Calculated properties

Crystal & Symmetry & Case & Functional & Remark & Result & experimental value \\
\hline
Tl2PbBr4 & I-42d & - & r2SCAN+rVV10 & - & V/N 31.5 A^3/atom & - \\
CoAu3Cl6 & C2/m & - & HSE06 & - & calculated direct band gap 2.01 eV & - \\
TiTaNb & Pnma & - & r²SCAN & - & V/N 17.7 A^3/atom & - \\
Yb3Ga4Al5 & P4/mmm & - & r²SCAN & - & ΔE_f -0.43 eV/atom & - \\
Rb2PdS3 & C2/c & start: HSE06 & G0W0@HSE06 & - & smallest direct quasiparticle gap from G0W0 on top of HSE06 2.78 eV; minimum direct gap minus fundamental gap (G0W0 on HSE06) 0.00 eV & - \\
AuVO4 & C2/c & - & r²SCAN & - & bulk modulus B 77 GPa & - \\
Au2In & Pnma & - & r²SCAN & - & ΔE_f -0.18 eV/atom & - \\
NiTi3S6 & R-3 & - & r²SCAN & - & calculated electronic band gap 0.00 eV & Ni0.3333TiS2 (alloy): band gap = 0 eV (a metal, no gap) \\
SrCaSb & P4/nmm & - & r2SCAN+rVV10 & the magnetic order is undecided & maximum on-site magnetic moment 0.24 Bohr magnetons; J_s 0.11 T; absolute spin polarisation at the Fermi level 98 %; energy by which FM order is favored over the best competing order 3 meV per magnetic atom & - \\
TiNbRu2As2 & P-4m2 & - & PBEsol & - & V/N 16.9 A^3/atom & - \\
BaTcO3 & Pm-3m & - & r²SCAN & - & maximum on-site magnetic moment 1.49 Bohr magnetons; J_s 0.00 T; energy by which FM order is favored over the best competing order -411.7 meV per magnetic atom & - \\
NaH4BO4 & I4_1/a & - & HSE06 & - & calculated direct band gap 7.60 eV & - \\
Rb2NiMnCl6 & P4/mmm & - & r2SCANh & - & calculated direct band gap 3.49 eV; density 3.42 g cm⁻³ & - \\
ThSb2 & P4/nmm & - & r²SCAN & - & V/N 29.9 A^3/atom & volume = 28.97 Å³/atom (diffraction) \\
MnIrSi & P-62m & - & r²SCAN & - & V/N 14.0 A^3/atom & - \\
CsAu3S2 & Cmcm & - & r2SCAN+rVV10 & - & ΔE_f -0.48 eV/atom & - \\
Mg2NbN3 & Cmcm & - & r²SCAN & - & net magnetization 0.00 μB/atom & - \\
YNiGe2 & Cmcm & - & r²SCAN & - & ΔE_f -0.74 eV/atom & - \\
Ca2GeICl4 & P-3m1 & - & r2SCAN+rVV10 & - & V/N 29.2 A^3/atom & - \\
LuFe2O4 & Cm & - & r2SCAN+U & - & V/N 12.3 A^3/atom & LuFe2O4 (R-3m): volume = 12.34 Å³/atom (diffraction) \\
Hf3Ni3Bi4 & I-43d & - & HSE06 & - & calculated electronic band gap 0.81 eV & - \\
Rb2V4O9 & C2 & - & r²SCAN & - & V/N 15.9 A^3/atom & - \\
BaSr(CO3)2 & R-3c & - & DD-r2SCANH with spin-orbit coupling & - & DD-r²SCANH E_g(min. direct) − E_g(fundamental) 0.00 eV & - \\
CsLiCl2 & P4/nmm & - & PBE & - & density 2.97 g cm⁻³; ΔE vs. competing phases 14 meV atom⁻¹; cohesive energy 3.23 eV/atom & - \\
ScTiO3 & R-3 & - & r²SCAN & - & V/N 11.1 A^3/atom & - \\
H3PO2Cl & P1 & - & r2SCAN+D4 & - & V/N 14.1 A^3/atom & - \\
SrRu6As4 & P-6m2 & - & PBE & - & ΔE_f -0.31 eV/atom & - \\
KH2PO4 & Cc & - & r²SCAN & - & ΔE_f -1.96 eV/atom & KH2PO4 (I-42d): formation enthalpy = -1568 kJ/mol (298 K) \\
CaCN2 & R-3m & - & HSE06 & - & calculated direct band gap 5.64 eV & - \\
YBS3 & Pna21 & - & PBE & - & ΔE_f -1.23 eV/atom & - \\
Pd2SbTe & Fm-3m & - & r²SCAN & - & density 9.62 g cm⁻³; ΔE vs. competing phases 267 meV atom⁻¹; cohesive energy 3.39 eV/atom; N(E_F) 0.22 per eV per atom & - \\
BaCdSb2 & I4/mmm & - & r²SCAN & - & V/N 32.5 A^3/atom & - \\